Simulation summary

compound, space group, system, method, remark, ionization potential [eV], lab value
wurtzite ZnO, P63mc, "(10-10) surface, 11.4 Å film", DFT-PBE, -, 5.82, ionisation energy 8 eV ((10-10) face)
Al4PAsSb2 (010) surface, "Cm, No. 8", 10.4 Å film, MS2, -, 5.21, -
2H-CuInO2, P63/mmc, "(11-20) surface, 8.4 Å film", HSEsol, -, 5.54, -
WMoO6, Pmn21, "sheet, 1 layer", DFT-PBE, doubtful, 8.77, -
SnGeS2, "Pmc2_1, No. 26", "nanosheet, 2 layers", DFT-PBEsol, doubtful, 5.05, -
Li4NH (lithium nitride hydride), "I4_1/a, No. 88", "(110)-oriented surface, 5.1 Å film", HSE06@PBE, -, 4.14, -
Zn4S3Se, Cm, "(010) surface, 5.9 Å film", DFT (LDA), -, 6.22, -
In5PAs4 (11-20) surface, "R3m, No. 160", 8.6 Å film, DFT-r2SCAN, -, 5.20, -
wurtzite zinc sulphide (10-10) surface, -, 10.0 Å film, DFT-r2SCAN, -, 6.28, ZnS (phase not stated): ionisation energy 7.5 eV
ferroelectric sodium nitrite (110) surface, -, 14.8 Å film, DFT-r2SCAN, -, 6.00, -
CuPt-ordered GaInSb2 (11-20) surface, -, 4.5 Å film, DFT-HSE06, -, 5.24, -
Ga4AlSb5 (gallium aluminum antimonide), "R3m, No. 160", "(11-20)-oriented surface, 6.6 Å film", PBEsol+D3, -, 4.61, -
CdCl2-type CoCl2, R-3m, "sheet, 2 layers", r²SCAN+rVV10, -, 6.87, -
AlN, F-43m, "(110) surface, 9.3 Å film", PBE+D3, -, 5.72, "AlN (P63mc): ionisation energy 9.5 eV (air-exposed epitaxial film, unchanged after sputter and anneal, synchrotron ARUPS)"
LiInS2 (lithium indium sulfide), -, "film with its surfaces parallel to the (11-20) planes, about 8 Å thick (on the ordered crystal's own axes)", PBE+D4, -, 6.49, -
LiC (lithium carbide), "Immm, No. 71", "(010)-oriented surface, 12.1 Å film", DFT-PBEsol, -, 6.21, -
Sc3Al2N5 (scandium aluminum nitride), "I4/mmm, No. 139", "(110)-oriented surface, 8.7 Å film", DFT-PBEsol, -, 3.63, -
Sc2GaN3 (scandium gallium nitride), "P-3m1, No. 164", "(10-10)-oriented surface, 8.2 Å film", DFT-PBE, -, 4.24, -
LuY2Ni3Sb3 (lutetium yttrium nickel antimonide), "P3m1, No. 156", "(11-20)-oriented surface, 4.5 Å film", DFT-PBE, -, 3.48, -
In2GaAs3 (indium gallium arsenide), "P3m1, No. 156", "(11-20)-oriented surface, 6.4 Å film", DFT-PBE, -, 4.96, -
M'-type yttrium tantalate (010) surface, -, 16.6 Å film, DFT-PBE, -, 7.53, -
Ga2NAs (11-20) surface, "R3m, No. 160", 7.1 Å film, DFT-r2SCAN, -, 5.12, -
hexagonal cadmium telluride (10-10) surface, -, 16.2 Å film, HSE06@PBE, -, 5.72, CdTe (F-43m): ionisation energy 5.8 eV
HfSiC2, P63mc, "(11-20) surface, 6.6 Å film", DFT (LDA), -, 3.76, -
GaP (gallium(III) phosphide), -, "film with its surfaces parallel to the (10-10) planes, about 10 Å thick", PBE0@PBE, -, 6.00, -
MoSeTe, "P-3m1, No. 164", "nanosheet, 4 layers", PBE+D3(BJ), -, 4.10, -
zinc-blende titanium monocarbide (110) surface, -, 11.6 Å film, DFT-PBE, -, 3.09, -
Ba2S3 (barium sulfide), "I4_1md, No. 109", "(110)-oriented surface, 8.3 Å film", DFT-PBEsol, -, 4.46, -
BiSbSeTe2, P2/m, "sheet, 2 layers", DFT-HSE06, -, 5.08, -
CsNaCl2 (cesium sodium chloride), "R-3m, No. 166", "(11-20)-oriented surface, 4.4 Å film", HSE06@PBE, -, 6.93, -
MgZnO2 (magnesium zinc oxide), "Pmc2_1, No. 26", "(010)-oriented surface, 5.7 Å film", revPBE+D3(BJ), -, 5.96, -
Al2PAs (11-20) surface, "P3m1, No. 156", 7.8 Å film, HSE06@PBE, -, 6.09, -